First-principles data

According to SevenNet-l3i5+D3(BJ) (machine-learned potential), Sr2ZrTiO6 (Amm2) (remark: without LO-TO splitting) has a highest optical phonon frequency at Γ of 759 1/cm.
Experiment gives unstrained InSb (F-43m) a highest zone-centre phonon of 179.5 cm⁻¹ (300 K, THz-TDS and far-FTIR reflectivity). According to PET-OMat-S (machine-learned potential), zinc-blende indium monoantimonide (+1% biaxial strain parallel to (111)) (remark: without LO-TO splitting) has a highest optical phonon frequency at Γ of 159 1/cm.
At the PET-OMat-S (machine-learned potential) level, Ni4HgGe (P-6m2) shows a bulk elastic modulus of 158 GPa.
At the MS2 level, Ag3Cl2Br (P-6m2) shows a formation energy from the elements of -0.32 eV per atom.
According to PET-OMat-S (machine-learned potential), a 2D form of SnBi2Te4 has an average in-plane Young's modulus Y2D of 58.53 N/m.
At the r²SCAN level, VZr (Pm-3m) (under uniaxial strain of +2.4% in the [001] direction) shows a net magnetic moment μ of 0.00 μ_B/atom.
In experiments on unstrained NbN (P-6m2), the volume is 10.44 Å³/atom (diffraction). At the SCAN level, WC-type NbN (P-6m2) (+0.75% biaxial strain in the (0001) plane) shows a volume per atom of 10.9 Å³/atom.
At the PBEsol level, GdYbAl2O6 (P-3m1) (10 GPa) shows an a-axis length of 3.373 Å, a unit cell dimension c of 11.25 Å, a ρ of 7.196 g/cm³ and an average nearest-neighbor distance of 1.900 Å.